First-principles data

Within r²SCANh, LiCaN in Pnma is found to have a V/N of 14.1 Å³/atom.
Within DFT-PBE, CrSCl in P1, triclinic is found to have a V/N of 20.5 Å³/atom.
LiAgMgS2 in P2/m was studied in DFT-PBE, where its V/N equals 20.8 Å³/atom.
Within DFT (r2SCAN), Cu3Mg5O8 in Pccm, orthorhombic is found to have a V/N of 9.4 Å³/atom.
Within r²SCAN+U, Li3FeNbO5 in P1 is found to have a V/N of 9.3 Å³/atom.
Na2HfO3 in C2/m, monoclinic was studied in DFT (r2SCAN), where its V/N equals 12.2 Å³/atom.
PI5Cl3 in P-1 was studied in r²SCAN+D4, where its V/N equals 40.6 Å³/atom.
Within DFT (r2SCAN), U2Fe2Sn in P4/mbm (no spin) is found to have a V/N of 17.4 Å³/atom. As measured, U2Fe2Sn (P4/mbm) has a volume of 18.34 Å³/atom (diffraction).